Simulation summary

SCAN+rVV10 run on TaCr2S6 in P-31m finished: cell volume per atom = 19 Å3/atom
hybrid DFT (HSE06) run on monoclinic Cs3K2CuSb2 in No. 12 finished: cell volume per atom = 41 Å3/atom
r2SCAN+SOC run on cubic MgTaIrZn in No. 216 finished: cell volume per atom = 16 Å3/atom
PET-MAD-S 1.6 (machine-learned potential) run on trigonal LaYZn2In2 in No. 164 finished: cell volume per atom = 24 Å3/atom
PET-OMat-S (machine-learned potential) run on cubic V2MoMn in No. 225 finished: cell volume per atom = 13 Å3/atom
PET-OMat-S (machine-learned potential) run on tetragonal BaFe2Si2 in No. 139 finished: cell volume per atom = 19 Å3/atom
GAM run on monoclinic WMo3P6Sb2 in No. 8 finished: cell volume per atom = 15 Å3/atom
MACE-MPA-0 (machine-learned potential) run on orthorhombic DyWB4 in No. 55 finished: cell volume per atom = 11 Å3/atom
PET-MAD-S 1.6 (machine-learned potential) run on orthorhombic Ta4TiNb4 in No. 69 finished: cell volume per atom = 18 Å3/atom
r2SCAN+D3(BJ) run on trigonal TiP2O6F2 in No. 164 finished: cell volume per atom = 13 Å3/atom
SOGGA11 run on monoclinic IrRhAl6 in No. 12 finished: cell volume per atom = 16 Å3/atom
DFT (r2SCAN) run on orthorhombic CaNb2IrPt in No. 42 finished: cell volume per atom = 21 Å3/atom
DFT (PBEsol) run on orthorhombic NbW3C4 in No. 42 finished: cell volume per atom = 11 Å3/atom
DFT (PBEsol) run on Cd4Se3Te in Cm finished: cell volume per atom = 30 Å3/atom
MACE-MPA-0 (machine-learned potential) run on LaFeSnN in P4/nmm finished: cell volume per atom = 18 Å3/atom
DFT (r2SCAN) run on InGa2Al2B3P8 in P2 finished: cell volume per atom = 17 Å3/atom
hybrid DFT (HSE06) run on tetragonal RbHI2 in No. 140 finished: cell volume per atom = 40 Å3/atom
PET-MAD-S 1.6 (machine-learned potential) run on rhombohedral CdZn2S2Se in No. 160 finished: cell volume per atom = 22 Å3/atom
MACE-MPA-0 (machine-learned potential) run on MgCu2SiS4 in Pmn21 finished: cell volume per atom = 19 Å3/atom [expt.: volume = 18.83 Å³/atom (293 K, diffraction)]
PBEsol+D3(BJ)-ATM run on hexagonal UPtSn in No. 189 finished: cell volume per atom = 21 Å3/atom [expt.: UPtSn (F-43m): volume = 24.14 Å³/atom (diffraction)]
vdW-DF-C09 run on MgMoF6 in C2/m finished: cell volume per atom = 13 Å3/atom
vdW-DF-cx run on ferroelectric LiNbO3 finished: cell volume per atom = 11 Å3/atom [expt.: volume = 10.62 Å³/atom (diffraction)]
DFT (PBEsol) run on Pt5Al in P4/mmm finished: cell volume per atom = 15 Å3/atom
DFT (r2SCAN) run on vacancy-ordered double perovskite Cs2ZrCl6 finished: cell volume per atom = 32 Å3/atom [expt.: volume = 31.50 Å³/atom (diffraction)]